Within DFT-PBEsol, Cu3FeSi4 [R3] is found to have a density of states N(E) averaged over approximately EF ± 0.2 eV of 0.443 states/eV per atom.
Within PET-MAD-S 1.6 (machine-learned potential), Ba2Sb [I4/mmm] (+5.4% shear strain between [110] and [001]) is found to have a strain energy per atom of 5.848 meV per atom and a shear stress τ of 0.821 GPa.
β′-AgZn [Pm-3m, No. 221] was studied in revPBE+D3(BJ), where its density of states N(E) averaged over approximately EF ± 0.2 eV equals 0.235 states/eV per atom, its average band velocity magnitude at EF equals 14.41 10⁵ m/s and its energy per atom referenced to the P4/mmm structure equals -6.02 meV per atom.
YbSi [Cmcm] was studied in DFT (r2SCAN) (remark: doubtful: two programs disagree under PBEsol), where its density of states N(E) averaged over approximately EF ± 0.2 eV equals 0.324 states/eV per atom and its average band velocity magnitude at EF equals 3.858 10⁵ m/s.
An ultrathin sheet of WMoSe4 (+3% biaxial strain in its plane) was studied in HSE06@PBE, where its valence band maximum below the vacuum level equals 5.45 eV.
monoclinic Ga3AlP2As2 [Cm, No. 8] was studied in DFT-PBEsol, where its mean atomic volume equals 21.4 Å³/atom.
Pd2SiO4 [Fd-3m] was studied in DFT-PBEsol, where its a equals 8.473 Å, its density ρ equals 6.659 g/cc and its mean nearest-neighbor separation equals 1.821 Å.
tetragonal TiTaO4 [P-42_1m, No. 113] (-1.5% biaxial strain in the (001) plane) was studied in DFT (r2SCAN), where its a equals 4.640 Å, its c lattice constant equals 6.230 Å, its density ρ equals 7.250 g/cc, its mean nearest-neighbor separation equals 1.961 Å, its d_min(Ti–first shell) equals 1.956 Å and its distance from titanium to the furthest atom in its first coordination sphere equals 2.106 Å.
Within PET-OMAD-S (machine-learned potential), monoclinic In4PAs2Sb [Cm, No. 8] (remark: without LO-TO splitting) is found to have a highest Γ-point phonon frequency of 299 cm-1.
rhombohedral Bi3InS3Se3 [R3m, No. 160] (+2% biaxial strain in the (001) plane) was studied in revPBE+D3(BJ), where its harmonic average of the effective mass of holes over crystal directions equals 0.635 m_0.
W3MoS8 [Imm2] (+2% uniaxial strain along [100], other dimensions held) was studied in PBE+D3(BJ), where its harmonic average of the effective mass of holes over crystal directions equals 0.634 m_0, its strain energy per atom equals 4.902 meV per atom and its stress along the uniaxial loading direction (positive for tension) equals 4.588 GPa.
L10 PtFe [P4/mmm] (-4.5% biaxial strain in the (110) plane) was studied in DFT-PBE (remark: not the ground state), where its density of states N(E) averaged over approximately EF ± 0.4 eV equals 0.976 states/eV per atom and its largest atomic spin magnetic moment equals 2.921 Bohr magnetons. In the lab, PtFe (P4/mmm) shows an ordered moment of 2.8 μB (for Fe, by neutron diffraction, on a bulk sample).